According to LDA, WTa2Si3C6 in P3m1 has a density of states within about 0.4 eV of the Fermi energy of 0.269 states/eV per atom. According to mBEEF, spinel V2MgO4 (remark: not the ground state) has a density of states within about 0.4 eV of the Fermi energy of 0.525 states/eV per atom, a degree of spin polarisation around E_F of 100 % and a largest on-site spin moment of 1.925 μB. In experiments on it, the ordered moment is 0.47 μB (for V, the component along c, at a low temperature, by neutron diffraction, on a single crystal). According to r2SCAN, the scandium niobium oxide ScNb2O6 in P2_1 (uniaxial strain ε = +2% along [100]) has a density of states within about 0.4 eV of the Fermi energy of 0.380 states/eV per atom, a strain energy of 2.257 meV atom⁻¹ and a longitudinal stress in uniaxial tension (+) or compression (−) of 3.245 GPa. At the BLYP level, Ag12In3Bi in Im-3m (-3.6% uniaxial strain along [001]) (remark: doubtful: the k-mesh, or the interpolation on it, may be too coarse) shows a density of states within about 0.4 eV of the Fermi energy of 0.307 states/eV per atom. At the HSE06 level, ordered Sn0.5Ge0.5C2 in P-3m1 shows a density of states within about 0.4 eV of the Fermi energy of 0.112 states/eV per atom. According to PBEsol, the nickel silver sulfide Ni2AgS4 in P2/m (under an applied pressure of 6 GPa) has a density of states within about 0.4 eV of the Fermi energy of 0.433 states/eV per atom. According to r2SCAN, Al4Ti8CN3 in P-3m1 (uniaxial strain ε = -2% along [1-100]) has a density of states within about 0.4 eV of the Fermi energy of 0.416 states/eV per atom, a strain energy of 5.056 meV atom⁻¹ and a longitudinal stress in uniaxial tension (+) or compression (−) of -6.328 GPa. At the r2SCAN+SOC level, the palladium gold antimonide Pd5AuSb3 in P6_3/mcm (under an applied pressure of 2.5 GPa) shows a density of states within about 0.4 eV of the Fermi energy of 0.378 states/eV per atom. At the rev-vdW-DF2 level, the tantalum sulfide TaS2 in P-6m2 shows a density of states within about 0.4 eV of the Fermi energy of 0.651 states/eV per atom. At the HSE03 level, the Mg-La-Y-Al compound MgLaYAl in P4/nmm shows a density of states within about 0.4 eV of the Fermi energy of 0.650 states/eV per atom. At the HSE06 level, the ruthenium aluminum silicide Ru12AlSi3 in P4/mmm shows a density of states within about 0.4 eV of the Fermi energy of 1.054 states/eV per atom. According to PBEsol, the vanadium nickel silicide VNiSi in Pnma (-3% isotropic strain within the (010) plane) has a density of states within about 0.4 eV of the Fermi energy of 0.835 states/eV per atom, a strain energy of 16.30 meV atom⁻¹ and an average of the two in-plane principal stresses (tension taken as positive) of -7.941 GPa.